{"formula": "ordered Sn0.5Si0.5O2", "sg": "Cmmm, #65", "case": "-1.5% biaxial strain in the (001) plane", "xc": "DFT (LDA)", "remark": "without LO-TO splitting", "maximum zone-center phonon frequency (no LO-TO splitting) [cm^-1]": 873}
{"formula": "ordered NiGe0.125Si0.875", "sg": "Pm, #6", "xc": "MACE-MPA-0 (machine-learned potential)", "remark": "without LO-TO splitting", "maximum zone-center phonon frequency (no LO-TO splitting) [cm^-1]": 363}
{"formula": "ClHgI", "sg": "P-4m2, #115", "xc": "SevenNet-l3i5+D3(BJ) (machine-learned potential)", "remark": "doubtful: it relaxed to a cell whose proportions differ from the given one's by over 8%; without LO-TO splitting", "maximum zone-center phonon frequency (no LO-TO splitting) [cm^-1]": 209}
{"formula": "ordered Si0.5Sn0.5", "sg": "P-3m1, #164", "xc": "GFN1-xTB (tight binding)", "remark": "without LO-TO splitting", "maximum zone-center phonon frequency (no LO-TO splitting) [cm^-1]": 411}
{"formula": "ordered In0.5Sc0.25Al0.25N", "sg": "Pm, #6", "xc": "PET-OMat-S (machine-learned potential)", "remark": "without LO-TO splitting", "maximum zone-center phonon frequency (no LO-TO splitting) [cm^-1]": 631}
{"formula": "ordered Si0.5Ge0.5", "sg": "R-3m, #166", "case": "-1% biaxial strain in the (0001) plane", "xc": "DFT-PBE", "remark": "without LO-TO splitting", "maximum zone-center phonon frequency (no LO-TO splitting) [cm^-1]": 480, "experimental value": "Si0.5Ge0.5 (diamond-type random alloy, Fd-3m): highest zone-centre phonon 490 cm⁻¹ (film, 300 K, Raman scattering)"}
{"formula": "InGa3N4", "sg": "Pm", "case": "+2% uniaxial strain along [010]", "xc": "DFT-PBE", "remark": "without LO-TO splitting", "maximum zone-center phonon frequency (no LO-TO splitting) [cm^-1]": 651}
{"formula": "Cl4InLi", "sg": "R-3m, #166", "xc": "PET-OMat-S+D3(BJ) (machine-learned potential)", "remark": "without LO-TO splitting", "maximum zone-center phonon frequency (no LO-TO splitting) [cm^-1]": 345}